[PBE] MoSi2-type OsAl2, -1.6% biaxial strain in the (001) plane: cell length a = 3.133 Å, c = 8.435 Å, crystal density = 9.796 g/cm^3, average nearest-neighbor distance = 2.598 Å, shortest center-to-vertex distance in the Os coordination polyhedron = 2.598 Å, distance from Os to its farthest first-shell neighbor = 3.133 Å [experiment: unstrained OsAl2 (I4/mmm): a = 3.162, c = 8.302 Å]
[PBEsol] LiCaAlF6 (space group P-31c): cell length a = 5.003 Å, c = 9.634 Å, crystal density = 2.989 g/cm^3, average nearest-neighbor distance = 1.888 Å [experiment: a = 5.008, c = 9.643 Å, density = 2.94 g/cm³ (colquiriite, measured specific gravity)]
[PBE+D3(BJ)] Li2P3 (space group C2/m, no. 12), at 1.5 GPa: cell length a = 5.776 Å, unit-cell parameter b = 15.06 Å, c = 4.341 Å, crystal density = 2.047 g/cm^3, average nearest-neighbor distance = 2.244 Å, shortest center-to-vertex distance in the Li coordination polyhedron = 2.305 Å
[PBEsol] FeAs4 (space group C2/c, no. 15), +1.5% biaxial strain in the (100) plane: cell length a = 5.424 Å, unit-cell parameter b = 11.21 Å, c = 12.01 Å, crystal density = 6.468 g/cm^3, average nearest-neighbor distance = 2.335 Å, shortest center-to-vertex distance in the As coordination polyhedron = 2.311 Å